Simulation summary

YNi2P2 in Fddd by HSE06 -> volume 14.7 Å³ per atom
L12 TiPd3 in Pm-3m, -1.2% uniaxial strain along [111] by LDA -> volume 14.0 Å³ per atom [measured: unstrained TiPd3 (Pm-3m): volume 13.94 Å³/atom (diffraction)]
Ba2SnO4 in Fddd by PBEsol -> volume 20.0 Å³ per atom [measured: Ba2SnO4 (I4/mmm): volume 16.17 Å³/atom (diffraction)]
Pd8AuGe2 in C2/m, (001) in-plane biaxial strain of -1.5% by r²SCAN -> volume 15.2 Å³ per atom
Ag4CuAuNb2Te8 in I-4m2, pressurized to 4.5 GPa by HSE06 -> volume 27.7 Å³ per atom
Hg2SO4 in P2/c, (001) in-plane biaxial strain of -1.2% by MACE-MPA-0+D3(BJ) (machine-learned potential) -> volume 17.2 Å³ per atom [measured: unstrained Hg2SO4 (P2/c): volume 16.61 Å³/atom (diffraction)]
C8H6Te2 in P21/c, at 1.5 GPa by rVV10 -> volume 12.2 Å³ per atom
Cu3PSe4 in I-42m by vdW-DF -> volume 23.5 Å³ per atom [measured: Cu3PSe4 (Pmn21): volume 20.45 Å³/atom (diffraction)]
NbMo3SSe7 in Pm by r²SCAN+D3(BJ) -> volume 20.5 Å³ per atom
Mo2IrAg2Pt3 in Pmm2 by PET-OMat-S (machine-learned potential) -> volume 15.7 Å³ per atom
HfNiSi2 in Cmcm by r²SCAN -> volume 14.2 Å³ per atom
Na3Ba3Sb2Bi in P-62m, pressurized to 3 GPa by LDA -> volume 30.8 Å³ per atom
BaCaMnO4 in I4mm by PBEsol -> volume 12.9 Å³ per atom
BaSrLaRuO6 in F-43m by r²SCAN+rVV10 (remark: not the ground state) -> volume 15.4 Å³ per atom
SrCO3 in R32 by r²SCAN -> volume 14.5 Å³ per atom [measured: SrCO3 (Pnma): volume 12.76 Å³/atom (diffraction)]
Ti4Ru3Cu in C2/m by PET-OMAD-S (machine-learned potential) -> volume 14.1 Å³ per atom